Computed values

- CuCl (copper monochloride) in F-43m, No. 216, in the unit cell of CuBr: PBE+U hole eff. mass (directional harmonic avg.) 1.132 mₑ, Voigt–Reuss–Hill shear modulus 10.93 GPa, isotropic Young's modulus in the Voigt–Reuss–Hill (VRH) scheme 26.88 GPa, elastic stiffness coefficient c11 27.35 GPa, elastic stiffness coefficient c12 11.16 GPa [experimental value: unstrained CuCl (F-43m): hole mass = 1.8 m_e (single crystal), shear modulus = 8.9 GPa, Young's modulus = 24.8 GPa, C12 = 36.3 GPa (single crystal, 300 K); unstrained CuCl (cubic, F-43m): C11 = 45.4 GPa (single crystal, 298 K)]
- K2TeBr6 in Fm-3m, at 2 GPa: SCAN hole eff. mass (directional harmonic avg.) 0.980 mₑ
- Sc2InAlN4 in Cm: GGA-PBE hole eff. mass (directional harmonic avg.) 0.491 mₑ
- MgCdHfGeO6 in R3: mBJ hole eff. mass (directional harmonic avg.) 2.056 mₑ
- Ca2WTeO8 in I-4, No. 82, (100)-plane biaxial strain: -3%, cell clamped out of plane: GGA-PBEsol (remark: doubtful) hole eff. mass (directional harmonic avg.) 2.637 mₑ
- WMo3S4Se4 in Cm, No. 8, uniaxially strained by +3% along [001]: GFN1-xTB (tight binding) hole eff. mass (directional harmonic avg.) 2.052 mₑ
- TiWO5 in I4mm, No. 107, in the unit cell of HfWO5: GGA-PBEsol (remark: doubtful) hole eff. mass (directional harmonic avg.) 1.482 mₑ
- Pb2CdWO6 in Imm2, No. 44: r²SCAN (remark: doubtful) hole eff. mass (directional harmonic avg.) 1.683 mₑ
- B2NP in Cm, +1.5% biaxial strain in the (001) plane: GGA-PBEsol hole eff. mass (directional harmonic avg.) 0.396 mₑ, total energy per atom referenced to zero strain 5.954 meV/atom, half-trace of the in-plane stress tensor (compression negative) 7.470 GPa
- W2SSe3 in P3m1, No. 156, uniaxially strained by -0.5% along [1-100]: vdW-DF-C09 hole eff. mass (directional harmonic avg.) 0.785 mₑ, total energy per atom referenced to zero strain 0.312 meV/atom, tension-positive uniaxial stress -1.028 GPa
- In2GaAlN4 in P3m1, No. 156: GGA-PBE hole eff. mass (directional harmonic avg.) 0.259 mₑ
- CdZnW2O8 in P2, No. 3, (010)-plane biaxial strain: +3%, cell clamped out of plane: GGA-PBEsol (remark: doubtful) hole eff. mass (directional harmonic avg.) 2.250 mₑ
- NbOCl3 (niobium oxide trichloride) in P42/mnm, No. 136: LDA hole eff. mass (directional harmonic avg.) 1.313 mₑ
- Mn2SSe in C222, No. 21: GGA-PBEsol (remark: doubtful) hole eff. mass (directional harmonic avg.) 1.595 mₑ
- SrSnO2 in P4mm, No. 99: r2SCAN+rVV10 hole eff. mass (directional harmonic avg.) 0.715 mₑ
- Zn5S3Se2 in Cm, No. 8, uniaxially strained by +2% along [001]: LDA hole eff. mass (directional harmonic avg.) 0.274 mₑ
- Cd2Sb2O7 (cadmium pyroantimonate) in Fd-3m, No. 227, uniaxially strained by +3% along [001]: GGA-PBEsol (remark: doubtful: the differences between the cells may be largely numerical noise or rounding) hole eff. mass (directional harmonic avg.) 2.594 mₑ
- HfSnS4 in Pc, No. 7: PW91 hole eff. mass (directional harmonic avg.) 0.588 mₑ
- SnC2Si9 in P3, No. 143: GFN1-xTB (tight binding) hole eff. mass (directional harmonic avg.) 0.965 mₑ
- ScTaO4 (scandium orthotantalate) in Pc, No. 7, external pressure of 3 GPa: GGA-PBEsol (remark: doubtful) hole eff. mass (directional harmonic avg.) 4.645 mₑ
- W2MoO9 in P-3m1, No. 164, (0001)-plane biaxial strain: +3%, cell clamped out of plane: GGA-PBE (remark: doubtful: the gap is so narrow that the bands may be inverted) hole eff. mass (directional harmonic avg.) 1.833 mₑ
- SnSe (stannous selenide), ultrathin sheet, biaxially strained in plane by -1%: GLLB-SC (remark: doubtful) hole eff. mass (directional harmonic avg.) 0.103 mₑ
- SiC3 in Imm2, No. 44, uniaxially strained by +2% along [100]: PBE+D3(BJ) hole eff. mass (directional harmonic avg.) 0.541 mₑ
- Ag5PS4Cl2 in Amm2, No. 38: r²SCAN (remark: doubtful) hole eff. mass (directional harmonic avg.) 1.422 mₑ